Computed values

Calculations on trigonal Ga3Al2BAs6 (P3m1) with M06-SX yield a calculated widest gap in the density of states around EF of 0.920 eV and a calculated E_gap (HOMO-LUMO) of 0.920 eV. With PBEsol, we obtain for a Sr substitutional on Ca (SrCa) (site 1 of 2) in tetragonal Ca4SnTe5 (I4/mmm) (with 25% strontium) a calculated widest gap in the density of states around EF of 0.712 eV and a calculated E_gap (HOMO-LUMO) of 0.712 eV. Calculations on orthorhombic Al7As4Sb3 (Imm2) with HISS yield a calculated widest gap in the density of states around EF of 1.648 eV and a calculated E_gap (HOMO-LUMO) of 1.648 eV. In experiments on Al7As4Sb3 (alloy, F-43m), the band gap is 1.64 eV (film, photocurrent spectrum). Calculations on neutral Pb on the Cd site (PbCd) (site 4 of 5) in monoclinic PbCd5S3Te3 (Cm) (periodic cell with 36 atoms) with HSE06 yield a calculated widest gap in the density of states around EF of 1.732 eV and a calculated E_gap (HOMO-LUMO) of 1.732 eV.